Task: estimate the HSE06@PBE result for a 2D slab of WSSe.
Answer: theoretical smallest direct gap 2.228 eV

Q: What does DFT (PBEsol) give for scandium aluminate (R3c, rhombohedral)?
A: The volume is 9.8 Å³ per atom.
Experiment gives ScAlO3 (Pnma) a volume of 9.30 Å³/atom (293 K, diffraction).

Q: What does MACE-MPA-0 (machine-learned potential) give for PbZrCl$_{6}$ (Pmma, orthorhombic) (remark: doubtful: it includes the strain energy of another functional's geometry)?
A: The formation energy is -1.37 eV per atom.

Task: estimate the DFT (PBE) result for hexagonal-diamond germanium.
Answer: elastic Debye temperature 331.6 K
Measurements on Ge (phase not stated) find a Debye temperature of 373 K (calorimetric, crystalline).

Q: What does DFT (PBE) give for ordered Sc$_{0.25}$In$_{0.25}$Al$_{0.5}$N (I-4, tetragonal) (remark: doubtful)?
A: The hole mass (harmonic mean over directions) is 1.965 m_e.

Task: estimate the rev-vdW-DF2 result for ordered Mo$_{0.5}$W$_{0.5}$Se$_{2}$ (P-6m2, hexagonal).
Answer: formation energy -0.62 eV per atom

Q: What does MACE-MPA-0 (machine-learned potential) give for ordered Sn$_{0.5}$Si$_{1.5}$GeC (Pmm2, orthorhombic) (remark: doubtful: it relaxed to a cell whose proportions differ from the given one's by over 8%)?
A: The formation energy is 0.23 eV per atom.

Q: What does DFT (PBEsol) give for Pb$_{2}$AsTaO$_{6}$ (Amm2, orthorhombic)?
A: The lattice constant a is 8.148 Å, the lattice constant b is 5.776 Å, the lattice constant c is 6.194 Å, the density is 8.730 g/cm³, the mean distance to the nearest neighbour is 1.959 Å and the shortest distance from As to its first shell of neighbours is 1.794 Å.

Q: What does DFT (PBE) give for SnWO5 (Pmc21) (+2% biaxial strain in the (100) plane)?
A: The theoretical band gap is 2.06 eV.

Q: What does DFT-LDA give for Ni2PAsSe6 (Cm) (-2.4% biaxial strain in the (001) plane)?
A: The volume is 19.2 Å³ per atom.

Q: What does SCAN give for ZnZr$_{2}$NiIn (Cmmm, orthorhombic) (same cell size and shape as LiZr$_{2}$NiIn)?
A: The density of states within about 0.2 eV of the Fermi level is 0.539 states/eV per atom.

Task: estimate the DFT (PBE) result for Ni$_{3}$Zn$_{3}$GaSb (Amm2, orthorhombic).
Answer: density of states within about 0.2 eV of the Fermi level 0.414 states/eV per atom

Task: estimate the DFT (PBEsol) result for ordered ScGa$_{0.5}$Al$_{0.5}$O$_{3}$ (R3, rhombohedral) (under biaxial strain of +3% in the (0001) plane, other dimensions fixed) (remark: doubtful).
Answer: mean electron effective mass 2.15 electron masses

Q: What does rev-vdW-DF2 give for VPtS$_{4}$ (P2/m, monoclinic)?
A: The net magnetic moment is 0.17 μB per atom.

Q: What does GW (G0W0@LDA) give for antifluorite rubidium sulphide (Fm-3m, cubic) ((001)-plane biaxial strain: -3%)?
A: The theoretical smallest direct gap is 3.986 eV.

Q: What does BLYP give for CoNi (P6$_{3}$/mmc, hexagonal) (same cell size and shape as CoCu)?
A: The net magnetic moment is 1.20 μB per atom.
In the lab, unstrained Co0.5Ni0.5 (alloy, fcc, Fm-3m) shows a saturation moment per atom of 1.173 μB (298 K).

Task: estimate the GFN1-xTB (tight binding) result for PbSi$_{6}$C$_{7}$ (R3m, rhombohedral) ((0001)-plane biaxial strain: -0.5%).
Answer: theoretical smallest direct gap 2.239 eV

Q: What does CHGNet 0.3.0 (machine-learned potential) give for a 2D slab of indium monoselenide (uniaxial ε = +4% along the shortest lattice translation)?
A: The energy relative to the unstrained cell is 2.647 meV/atom and the uniaxial stress, positive in tension is 0.376 N/m.

Task: estimate the PBE+D3(BJ) result for HfTaS₂Se₂ (No. 156).
Answer: formation energy -1.22 eV per atom

Task: estimate the DFT (PBEsol) result for a 2D slab of YVS$_{6}$ (under an in-plane biaxial strain of +2.4%).
Answer: mean distance to the nearest neighbour 2.283 Å, height between the outermost atoms 6.123 Å, shortest distance from V to its first shell of neighbours 2.405 Å and longest distance from V to its first shell of neighbours 2.671 Å

Q: What does PET-MAD-S 1.6 (machine-learned potential) give for GeSi$_{2}$ (P-3m1, trigonal)?
A: The volume is 21.0 Å³ per atom.

Task: estimate the DFT (PBEsol) result for BaPbTi$_{2}$S$_{6}$ (P4/mmm, tetragonal).
Answer: lattice constant a 4.740 Å, lattice constant c 9.435 Å, density 4.955 g/cm³ and mean distance to the nearest neighbour 2.553 Å

Q: What does DFT (PBEsol) give for ordered In$_{0.5}$Al$_{0.5}$P$_{0.75}$As$_{0.25}$ (Pm, monoclinic)?
A: The mean distance from the As site to its 4 nearest neighbours is 2.526 Å.

Task: estimate the DFT (PBEsol) result for PtAgCuAl (Pmmm, orthorhombic) (under biaxial strain of +2% in the (001) plane, other dimensions fixed).
Answer: density of states within about 0.2 eV of the Fermi level 0.383 states/eV per atom, mean Fermi velocity 6.821 10⁵ m/s and energy relative to the unstrained cell 11.68 meV/atom

Q: What does DFT (PBE) give for CoCd$_{5}$O$_{6}$ (P3m1, trigonal)?
A: The net magnetic moment is 0.26 μB per atom.

Task: estimate the SCAN result for zinc-blende GeC (F-43m).
Answer: hole mass (harmonic mean over directions) 0.318 m_e

Task: estimate the PET-OMat-S (machine-learned potential) result for lithium nickel silicate (Fmm2, orthorhombic) (remark: doubtful).
Answer: bulk modulus 98 GPa

Task: estimate the PBE+D3(BJ) result for γ-HAlO$_{2}$ (Cmc2$_{1}$, orthorhombic) ((010)-plane biaxial strain: +1.6%) (remark: doubtful).
Answer: shortest distance from O to its first shell of neighbours 1.013 Å

Task: estimate the r²SCAN+rVV10 result for Pb4HgSnSe6 (P-3m1).
Answer: volume 27.5 Å³ per atom

Task: estimate the SevenNet-0 (machine-learned potential) result for NaZnHI2 (Pmmm).
Answer: formation energy -0.54 eV per atom

Q: What does vdW-DF-C09 give for CdCl2-type manganese chloride (same cell size and shape as CdCl$_{2}$)?
A: The shear modulus (Hill average) is 10.71 GPa, the Young's modulus (Hill average) is 25.94 GPa, the elastic constant C11 is 49.99 GPa, the elastic constant C12 is 13.73 GPa, the elastic constant C13 is 5.15 GPa and the elastic constant C33 is 14.25 GPa.

Task: estimate the MACE-MPA-0 (machine-learned potential) result for ordered Ge$_{2.5}$Si$_{0.5}$N$_{4}$ (Pm, monoclinic) (uniaxially strained by -1% along [010]).
Answer: volume 12.2 Å³ per atom